{"compound": "Mg3SSe2", "space_group": "I-4m2", "method": "GGA-PBE", "electron effective mass [mₑ]": 0.21}
{"compound": "CaTiO3", "space_group": "P4mm", "system": "lattice parameters set to PbTiO3 values", "method": "LDA", "remark": "doubtful", "direction-averaged hole mass m_h (harmonic mean) [mₑ]": 1.468}
{"compound": "rock-salt ScN", "method": "GGA-PBE", "volume [Å³/atom]": 11.4, "experimental value": "volume 10.94 Å³/atom (diffraction)"}
{"compound": "Fe2PtNi", "space_group": "Pmmm", "method": "LDA", "net magnetic moment μ [μB per atom]": 1.56}
{"compound": "Li2Ag", "space_group": "P6/mmm", "method": "PET-MAD-S 1.6 (machine-learned potential)", "C44 [GPa]": 9.91, "Poisson's ratio ν_H in the Hill approximation": 0.302, "polycrystalline longitudinal elastic wave velocity v_l [km s⁻¹]": 3.514, "aggregate shear-wave velocity V_S [km s⁻¹]": 1.870, "Debye temperature (elastic) [K]": 247.3}
{"compound": "Ta2O5", "space_group": "Cmmm", "system": "biaxial ε_∥ = +2%, (100) plane", "method": "RPBE", "strain-induced change in total energy [meV atom⁻¹]": 15.30, "average in-plane normal stress (+ tensile, − compressive) [GPa]": 8.455}
{"compound": "ordered SnS1.5Se0.5", "system": "nanosheet, uniaxial Δa/a_0 = +3%, with a the shortest lattice vector", "method": "LDA", "VBM depth below vacuum [eV]": 6.57}
{"compound": "Ru3Ni", "space_group": "Immm", "method": "GGA-PBEsol", "unit cell dimension a [Å]": 2.749, "unit-cell parameter b [Å]": 4.244, "c [Å]": 8.785, "mass density [g/cm³]": 11.73, "average nearest-neighbor distance [Å]": 2.438, "d_min(Ni–first shell) [Å]": 2.407}
{"compound": "NiCoAl2", "space_group": "P4/mmm", "method": "SevenNet-0 (machine-learned potential)", "volume [Å³/atom]": 11.9}
{"compound": "Ge3SiO8", "space_group": "P2/m", "system": "+1.6% biaxial strain in the (010) plane", "method": "PET-OMAD-S (machine-learned potential)", "volume [Å³/atom]": 9.2}
{"compound": "NaSn3", "space_group": "Pm-3m", "method": "r²SCAN", "volume [Å³/atom]": 26.1}
{"compound": "TiTaSi2", "space_group": "Pmm2", "method": "GGA-PBEsol", "DOS near E_F (about ±0.2 eV) [states/eV per atom]": 0.553}
{"compound": "Li2S", "space_group": "Pn-3m", "method": "GGA-PBEsol", "direction-averaged hole mass m_h (harmonic mean) [mₑ]": 2.438}
{"compound": "In3AlNSb3", "space_group": "Pmm2", "system": "biaxial ε_∥ = -1%, (001) plane", "method": "PBE+D3(BJ)", "DOS near E_F (about ±0.2 eV) [states/eV per atom]": 0.237, "strain-induced change in total energy [meV atom⁻¹]": 1.371, "average in-plane normal stress (+ tensile, − compressive) [GPa]": -0.626}
{"compound": "WMoS2Te2", "system": "sheet, +4% biaxial strain in its plane", "method": "GGA-PBE", "calculated band gap [eV]": 0.00}
{"compound": "Cs2PtI6", "space_group": "Fm-3m", "method": "GGA-PBE", "volume [Å³/atom]": 41.7, "experimental value": "volume 38.59 Å³/atom (diffraction)"}
{"compound": "ordered Si0.5Sn0.5", "space_group": "P6_3mc", "method": "GFN1-xTB (tight binding)", "structural energy difference relative to the Pm form [meV atom⁻¹]": 194.7}
{"compound": "K3Re2OBr10", "space_group": "I4/mmm", "system": "uniaxial [001] strain of -3%", "method": "GGA-PBE", "net magnetic moment μ [μB per atom]": 0.18}
{"compound": "CrSO6", "space_group": "P4mm", "method": "PET-OMAD-S (machine-learned potential)", "remark": "without LO-TO splitting", "highest Γ-point phonon frequency [1/cm]": 1230}
{"compound": "Sc4Al3N7", "space_group": "Cm", "method": "GGA-PBEsol", "calculated smallest valence-to-conduction band gap at the same k-point [eV]": 1.180}
{"compound": "MnCoPtNi", "space_group": "Imma", "method": "WC", "net magnetic moment μ [μB per atom]": 1.22}
{"compound": "LuAlGa2O6", "space_group": "Cm", "method": "r²SCAN", "calculated smallest valence-to-conduction band gap at the same k-point [eV]": 3.136}
{"compound": "SrZnF4", "space_group": "Cmc2_1", "system": "lattice parameters set to BaZnF4 values", "method": "r²SCAN", "remark": "doubtful", "direction-averaged hole mass m_h (harmonic mean) [mₑ]": 2.514}
{"compound": "wurtzite CdSe", "method": "vdW-DF-C09", "volume [Å³/atom]": 28.0, "experimental value": "volume 28.05 Å³/atom (diffraction)"}